First-principles data

1. La6TeO12 [R-3]: r²SCAN B0 129 GPa
2. stannite Cu2ZnGeSe4 [I-42m]: r²SCAN B0 68 GPa
3. O12ReSm6 [P21/c, no. 14]: r²SCAN B0 138 GPa
4. Br3Cl4Nb3Te [P3m1, no. 156]: r2SCAN+rVV10 B0 26 GPa
5. N3O10RbTi [P21, no. 4]: r2SCAN+rVV10 B0 19 GPa
6. phosphorus pentoxide [C2/c, no. 15]: r²SCAN B0 72 GPa [observed: P2O5 (amorphous): bulk modulus = 24.8 GPa (293 K)]
7. C3Nb2S2Ta2 [R-3m, no. 166]: r2SCAN+D4 B0 112 GPa
8. HfGeC6 [P63mc]: r²SCAN B0 23 GPa
9. As4MgZn5 [I41cd, no. 110]: r2SCAN+rVV10 B0 61 GPa
10. CaCd2MgO4 [Pmn21, no. 31]: r²SCAN B0 98 GPa
11. FeGeSi30 [P1, no. 1]: r²SCAN B0 96 GPa
12. W6O15N [Pm]: GGA-PBEsol B0 237 GPa
13. BiMgNa [Pbca, no. 61]: r²SCAN B0 31 GPa
14. Ge3LaOs [I4mm, no. 107]: r2SCAN+rVV10 B0 112 GPa
15. BiGaSn2 [I-42d, no. 122]: r2SCAN+rVV10 B0 44 GPa
16. B2Mg6N [P-6m2, no. 187]: GGA-PBEsol B0 62 GPa
17. CsFHfO2 [P4/mmm, no. 123]: r2SCAN+rVV10 B0 138 GPa
18. strontium orthostannate [P-62m, no. 189]: r²SCAN B0 119 GPa [observed: Sr2SnO4 (I4/mmm): bulk modulus = 122 GPa (powder, synchrotron XRD in a diamond anvil cell)]
19. Al3As4In [R3m, no. 160]: r2SCAN+rVV10 B0 72 GPa
20. AsO7P2Rb [C2, no. 5]: r²SCAN B0 34 GPa
21. AlP3Si [Pnma, no. 62]: r²SCAN B0 92 GPa
22. Ge2InP [Pmn21, no. 31]: r2SCAN+rVV10 B0 70 GPa
23. Al3Ga2Ge18Sr4 [P23, no. 195]: r²SCAN B0 58 GPa
24. AlCr12O48Rh7 [R3, no. 146]: r2SCAN+U B0 35 GPa
25. I2MgTe2Zr [P-3m1, no. 164]: r2SCAN+D4 B0 20 GPa
26. Mg4Ti2Ta3N9 [P-3m1]: r²SCAN B0 235 GPa
27. Co4Ni4Pt [I4/mmm, no. 139]: r²SCAN B0 226 GPa
28. tungsten monoboride [P-6m2, no. 187]: r²SCAN B0 302 GPa [observed: WB (I41/amd): bulk modulus = 381 GPa (powder, radial X-ray diffraction in a diamond anvil cell to 36 GPa)]
29. copper niobate [P21/c, no. 14]: r2SCAN+U B0 162 GPa
30. NbO6Sr2V [I4/m, no. 87]: r2SCAN+U B0 170 GPa
31. Cs3MoO4 [P21/m, no. 11]: r2SCAN+U B0 25 GPa
32. HfMnNi4Ga2 [R-3m]: r²SCAN B0 169 GPa